Computed values

BrILa in P-6m2 by vdW-DF-cx → calculated band gap 0.00 eV
K2NbS6Ta in P4/mmm by revTPSS → density of states within about 0.2 eV of the Fermi level 0.326 states/eV per atom
Ba3Sb in Fm-3m by LDA → density of states within about 0.2 eV of the Fermi level 1.523 states/eV per atom, mean Fermi velocity 3.112 10⁵ m/s
MoS4W, 2D sheet, -1.5% biaxial strain in its plane by LDA+SOC → ionization energy 5.86 eV
Al2BInSb4 in P3m1 by PET-MAD-S 1.6 (machine-learned potential) → elastic constant C44 24.68 GPa, Poisson's ratio (Hill average) 0.274, Vickers hardness (empirical estimate) 4.341 GPa, longitudinal speed of sound in a polycrystal 4.311 km/s, transverse speed of sound in a polycrystal 2.407 km/s, elastic Debye temperature 263.1 K
CoGa3Pr in C2/m by PBE → formation energy -0.48 eV/atom
NbO6RuSr2 in I4/m by SCAN → density of states within about 0.2 eV of the Fermi level 0.312 states/eV per atom, spin polarisation near the Fermi level -99.90 %, largest spin moment on one atom 0.792 μB
tellurium-I, -2.25% uniaxial strain along [11-20] by PBEsol → lowest optical phonon at the zone centre (negative if imaginary) 77.20 cm⁻¹
Al4N3P in P-43m by r²SCAN → lattice constant a 4.654 Å, density 2.981 g/cm³, mean distance to the nearest neighbour 1.992 Å
zinc-blende InP in F-43m, -0.75% uniaxial strain along [110] by PBEsol → calculated smallest direct gap 0.544 eV; vs expt.: unstrained InP (F-43m): band gap = 1.41 eV (direct)
CoMn3Ni4 in Cmmm by PBE (remark: doubtful) → net magnetic moment 1.84 μB/atom
BaCd4La in F-43m, +1.5% uniaxial strain along [001] by PBE+D3(BJ) → density of states within about 0.2 eV of the Fermi level 0.683 states/eV per atom
cobalt monogermanide in P-3m1 by MACE-MPA-0 (machine-learned potential) → volume 14.5 Å³/atom
KAgWCl6 in F-43m by PBEsol → density of states within about 0.2 eV of the Fermi level 0.784 states/eV per atom
PdTe2 in Pbca by rVV10 → volume 25.8 Å³/atom; vs expt.: PdTe2 (P-3m1): volume = 23.90 Å³/atom (113 K, diffraction)
N11Si6Y3 in P4bm, at 3 GPa by PET-OMAD-S (machine-learned potential) → volume 11.6 Å³/atom
S3Se3TiZr2 in P3m1 by optB88-vdW → formation energy -1.55 eV/atom
GaGe2SbTe5 in P3m1, +0.75% biaxial strain in the (0001) plane by rev-vdW-DF2 → volume 28.6 Å³/atom
trinickel aluminide in P-6m2 by PBEsol → density 7.524 g/cm³, mean distance to the nearest neighbour 2.434 Å, lattice constant a 2.582 Å, lattice constant c 7.761 Å, mean distance from the Ni site to its 12 nearest neighbours 2.519 Å; vs expt.: Ni3Al (Pm-3m): density = 7.5 g/cm³
rock-salt europium monotelluride by MACE-MPA-0 (machine-learned potential) → longitudinal speed of sound in a polycrystal 3.266 km/s, transverse speed of sound in a polycrystal 1.912 km/s, elastic Debye temperature 193.4 K; vs expt.: Debye temperature = 189 K (NaCl type, from elastic constants)
AlAsGa2P2 in P3m1 by PBEsol (remark: doubtful) → mean electron effective mass 0.36 m_e
β-trisilicon tetranitride, +0.5% uniaxial strain along [0001] by non-SCC DFTB (tight binding) → volume 10.5 Å³/atom; vs expt.: unstrained Si3N4 (P63/m): volume = 10.39 Å³/atom (150 K, diffraction)
Al9MnTaZn in P-6m2 by PBE → volume 16.4 Å³/atom
AgBaIn2Ir in I4mm by PET-MAD-S 1.6 (machine-learned potential) → bulk modulus 60 GPa
CrPSe4, 2D sheet by rSCAN → electron affinity 5.08 eV
manganese disulphide in Pa-3, spins ferromagnetic by PBEsol → net magnetic moment 0.33 μB/atom
Be2S3Se2Zn3 in R3m by MACE-MPA-0+D3(BJ) (machine-learned potential) → bulk modulus 79 GPa
HgSe2Zn in C2/m by rev-vdW-DF2 → volume 22.1 Å³/atom
GaInSSe in P-6m2, -1.5% biaxial strain in the (0001) plane by PET-OMAD-S+D3(BJ) (machine-learned potential) → energy relative to the unstrained cell 3.613 meV/atom, mean in-plane stress, positive in tension -1.669 GPa
ScYAl2N4 in P4/mmm by r²SCAN → volume 11.1 Å³/atom
BaHf2O6Sr in P4/mmm, +2% uniaxial strain along [010] by PBE+D3(BJ)-ATM → volume 14.5 Å³/atom
In4GaAl2P7 in R3m, -1% uniaxial strain along [0001] by GFN1-xTB (tight binding) → volume 24.1 Å³/atom